First-principles data

We ran r²SCAN+rVV10 on AcLaTh<sub>4</sub> in P3m1 and found that its average volume per atom is 33.7 Å3/atom.
When a (10-11)-oriented surface of praseodymium rhodium boride PrRh₃B₂ in P6/mmm, No. 191 is calculated with r2SCAN meta-GGA, the γ<sub>surf</sub> is 1.61 J/m².
We ran r²SCAN+rVV10 on BCsN<sub>2</sub>Rb<sub>2</sub> in P4<sub>2</sub>/mnm and found that its ρ is 4.15 g/cm^3, its decomposition energy (negative if stable) is 28 meV per atom and its E<sub>coh</sub> is 3.59 eV/atom.
We ran r2SCAN meta-GGA on CaHf4Pd3 in P4/mmm and found that its average volume per atom is 19.9 Å3/atom.
When BrCGd<sub>2</sub> in R-3m is calculated with r2SCAN meta-GGA, the total magnetic moment per atom is 3.67 μB per atom.
We ran r²SCAN+rVV10 on delafossite CuGaO<sub>2</sub> in R-3m and found that its average volume per atom is 10.8 Å3/atom. Experimentally, it has a volume of 11.32 Å³/atom (diffraction).
When PSeTh in P4/nmm is calculated with r²SCAN+rVV10, the total magnetic moment per atom is 0.00 μB per atom.
When BrH<sub>3</sub>O in R3m is calculated with r2SCAN meta-GGA, the high-frequency dielectric constant ε<sub>∞</sub> (r2SCAN) is 2.58.
We ran a learned potential, on slabs that it relaxed and DFT didn't on GaGeHSr in P3m1 (face: (0 0 1)) and found that its ⟨γ⟩_Wulff (MLIP-relaxed slabs, not DFT-relaxed) is 0.96 J/m², its area fraction of the dominant facet family in the Wulff shape (MLIP-relaxed slabs, no DFT relaxation) is 23 %, its Wulff shape flatness (MLIP-relaxed slabs, no DFT relaxation) is 1.14, its equilibrium morphology elongation (slabs optimised with an ML potential, not with DFT) is 1, its Wulff particle sphericity Ψ (surface slabs relaxed by a machine-learning force field, not DFT) is 0.95 and its area fraction of {001} facets in the Wulff shape (MLIP-relaxed slabs, no DFT relaxation) is 23 %.
We ran r2SCAN meta-GGA on PtU in Cmcm and found that its average volume per atom is 22.9 Å3/atom. Measurements on it find a volume of 21.93 Å³/atom (diffraction).
When a SeTl(110) slab in Fm-3m is calculated with GGA-PBE, the γ<sub>surf</sub> is 0.22 J/m².
When Sn in Al18Ga30N48 at +2% strain is calculated with HSE (32% exact exchange), the mixing energy with respect to the strain-free binaries is 14 meV per cation.
We ran the study of a defect (r²SCAN+rVV10, against HSE06's band edges, with one trapped carrier's self-interaction removed) on the S<sub>Cl</sub> defect in CdCl<sub>3</sub>Tl in Pnma and found that its defect formation enthalpy at mid-gap E<sub>F</sub> under the growth conditions most favourable to the defect is 0.03 eV.
We ran VASP (PBEsol) on 10^18 cm⁻³ Sb-doped MoTe<sub>2</sub> from growth at 650 °C and anion share 0.3 and found that its log10 of the hole concentration in cm⁻³ is 17.51, its acceptor transition level relative to the VBM is 0.147 eV and its solute supersaturation Δμ is -0.257 eV.
We ran VASP (PBE) on the NV defect (q = −1) in 3C-SiC with Sn in three back positions and strain components of +0.8%, +0.8% and 0% and found that its D<sub>ZFS</sub> is 1447 MHz, its contact hyperfine parameter a for ¹³C on site C1 is 55.2 MHz and its ¹³C dipolar hyperfine coupling b at C1 is 21.2 MHz.
When CsPt2Au in C2/m is calculated with r2SCAN meta-GGA, the average volume per atom is 29.0 Å3/atom.